CaIr2P2 (P3221): theory against experiment

Volume: calculated: r2SCAN+rVV10 17.68 Å³/atom; r2SCANh 17.67 Å³/atom; GGA-PBE 18.16 Å³/atom; r²SCAN 17.83 Å³/atom | lab: 17.74 Å³/atom (diffraction)